Simulation summary

PBEsol+SOC predicts that cubic In2Pu [Fd-3m] has a calculated bandgap of 0.0 eV.

PET-OMat-S (machine-learned potential) gives orthorhombic CuCo5Ni2 [Cmmm] a minimum optical phonon frequency ω_min at the Γ point (imaginary modes negative) of 107.2 cm-1.

r2SCAN meta-GGA predicts that tetragonal Hg4SSe2Te [I-42m] has an E − E(P-4m2 ordering) of 1.007 meV per atom.

HSE06 hybrid DFT predicts that orthorhombic Sn2CdPbTeSe3 [Pmmm] (remark: doubtful) has an electronic DOS in a window of about ±0.4 eV centered on the Fermi energy of 0.078 states/eV per atom.

r2SCAN meta-GGA predicts that orthorhombic MoCaN2 [Pmmn] has a K_0 of 156 GPa.

MACE-MPA-0 (machine-learned potential) gives NiCo3 [P4/mmm] a formation enthalpy of 0.1 eV per atom.

HSE06 hybrid DFT predicts that lithium niobate-type ZnGeO3 (-0.8% isotropic strain within the (11-20) plane) has a calculated smallest direct gap of 3.750 eV and a median of the energy distribution of optical transitions of 12.02 eV.

vdW-DF2 gives BaAl2S4 [I422] a stiffness matrix element C33 of 96.27 GPa, a stiffness matrix element C44 of 18.78 GPa, a ν_VRH of 0.256, a v_L (polycrystal) of 4.612 km s⁻¹, a polycrystalline transverse sound velocity of 2.640 km s⁻¹ and an elastic-constant Debye temperature T_D of 290.1 K.

MACE-MPA-0 (machine-learned potential) gives SC16 GaAs an atomic volume of 22 A^3/atom. Measurements on GaAs (F-43m) find a volume of 22.59 Å³/atom (diffraction).

LDA (VWN) predicts that orthorhombic Sn2SrSe3 [Immm] has a calculated smallest direct gap of 0.757 eV.

r2SCAN meta-GGA predicts that Ni2Cu4Al9 [P-3m1] (at 15 GPa) has an electronic DOS in a window of about ±0.4 eV centered on the Fermi energy of 0.197 states/eV per atom.

SG4 gives cubic AlHf3 [Pm-3n] a K_0 of 115 GPa.